Crystal & Space group & System & Theory & Remark & Theoretical bandgap energy [eV] & experiment \\
\hline
ordered WS$_{1.5}$Te$_{0.5}$ & P3m1 & - & HSEsol & - & 0.88 & - \\
3R-silver chromite & - & - & GGA-PBEsol & doubtful: two programs disagree under PBEsol & 0.33 & band gap 1.68 eV \\
2H-zinc sulfide & - & - & PBE+SOC & - & 2.29 & band gap 3.91 eV (2H, 2 K, gap at Gamma) \\
AlGa$_{3}$In$_{2}$N$_{6}$ & Cm & - & HSE06@PBE & - & 2.06 & - \\
Tl$_{2}$Ni$_{3}$CrSe$_{4}$ & P$\bar{4}$m2 & uniaxial strain ε = -1% along [001] & GGA-PBE & - & 0.00 & - \\
BiAs$_{3}$Se$_{2}$Te$_{4}$ & - & nanosheet & HSE06 & - & 0.98 & - \\
Hf$_{3}$C$_{2}$N & C2/m & +2.25% biaxial strain in (010), no Poisson relaxation & vdW-DF-C09 & - & 0.00 & - \\
CsRbSr2I6 & P4/mmm & - & HSE06@PBE & - & 4.40 & - \\
HfWO4 & Pmmm & - & LAK & - & 0.00 & - \\
stannite copper cadmium tin selenide & I$\bar{4}$2m & under biaxial strain of +1% in the (001) plane & GGA-PBEsol & - & 0.00 & unstrained Cu2CdSnSe4 (I-42m): band gap 0.96 eV \\
ordered Cd$_{0.25}$Zn$_{0.75}$O & Amm2 & under biaxial strain of -0.5% in the (001) plane & GGA-PBE & - & 0.21 & Cd0.25Zn0.75O (alloy, P63mc): band gap 2.46 eV (film, near-band-edge luminescence) \\
SnGeSbGaSe$_{5}$ & P3m1 & - & optB88-vdW & doubtful: the gap is so narrow that the bands may be crossed or inverted & 0.10 & - \\